crystal & space group & system & method & remark & theoretical band gap [eV] & experimental value \\
\hline
magnesium boron nitride & P4/mmm & (100) plane strained biaxially by +0.75% & LDA & - & 0.27 & - \\
NbW$_3$C$_4$ (niobium tungsten carbide) & Fmm2 & - & HSE06 & - & 0.00 & - \\
Tm$_3$PbB (thulium lead boride) & Pm$\bar{3}$m & in the unit cell of Tm$_3$PbC & PBEsol & - & 0.00 & - \\
Fe-Co-Ga compound FeCo$_2$Ga$_4$ & I4/mmm & (001) biaxial strain, ε$_∥$ = +2.4%, ε$_⊥$ = 0 & PBEsol & - & 0.00 & - \\
Ta-Nb-Ru-Co compound Ta$_2$Nb$_2$Ru$_5$Co & P$\bar{1}$ & - & HSE06 & - & 0.00 & - \\
Mg$_3$HgZnSe$_5$ (magnesium mercury zinc selenide) & R3m & in the unit cell of Mg$_3$HgZnS$_5$ & TASK & - & 2.19 & - \\
CmCl$_3$ & P6$_3$/m & sheared by +1.2% between the [11$\bar{2}$0] and [1$\bar{1}$00] axes & r2SCANh & - & 5.32 & - \\
Li-Ti-Pt-Ga compound LiTiPtGa & P4$_2$/mmc & - & HSE06 & - & 0.00 & - \\
WC & P4/nmm & +2.25% biaxial strain in the (100) plane & LDA & - & 0.00 & unstrained WC (P-6m2): band gap 0 eV (a metal, no gap) \\
La$_3$Sn$_4$Ge$_2$ (lanthanum tin germanide) & C2/m & in the unit cell of La$_3$Al$_4$Ge$_2$ & HSEsol & - & 0.00 & - \\
Sc2AsTe & R-3m & +2% uniaxial strain along [11-20] & LDA & - & 0.00 & - \\
Hf$_2$Ir$_2$Co$_2$InSn & P$\bar{4}$m2 & in the unit cell of Hf$_2$Ir$_2$Co$_2$ZnIn & PBEsol & - & 0.00 & - \\
Ag$_2$SbGaSe$_4$ & Ama2 & - & M06 & - & 1.06 & - \\
MgCdRh$_8$Zn$_4$Si$_2$ & I4/mmm & sheared by +3% between the [001] and [100] axes & r2SCAN+D3(BJ)-ATM+SOC & - & 0.00 & - \\
Co$_4$MnVS$_8$ (cobalt manganese vanadium sulfide) & R3m & - & r2SCAN & - & 0.00 & - \\
Ti-Nb-Co-Cu compound TiNbCo$_2$Cu & Cmmm & - & HSE06 & - & 0.00 & - \\
Ba$_2$La$_2$Cu$_2$Se$_3$S$_3$ & Pm & (001) plane strained biaxially by +3% & HSE06 & - & 1.91 & - \\
Rb$_2$SnClBr$_5$ & I4mm & - & r2SCAN & - & 1.79 & - \\
TlGaSSe & P6$_3$mc & - & PBE0 & - & 1.43 & - \\
Ru6Cd5P & Immm & at 20 GPa & HSE06 & - & 0.00 & - \\
As2SSe2 & R-3m & - & LAK & - & 0.85 & As2SSe2 (amorphous): optical gap 1.62 eV (298 K, photon energy where absorption coefficient is about 8 cm-1, optical transmission) \\
CClAs & I4mm & - & DD-RSH-CAM & - & 5.90 & - \\
ScAgCu$_2$F$_8$ (scandium silver copper fluoride) & I$\bar{4}$ & (001) biaxial strain, ε$_∥$ = +3.6%, ε$_⊥$ = 0 & PBEsol & doubtful: the gap is so narrow that the bands may be crossed or inverted & 0.03 & - \\
Pb4SnS5 & R-3m & +6.75% shear strain between [11-20] and [1-100] & HSE06 & - & 0.19 & unstrained Pb0.8Sn0.2S (alloy, Pnma): band gap 1.22 eV (295 K, diffuse reflectance) \\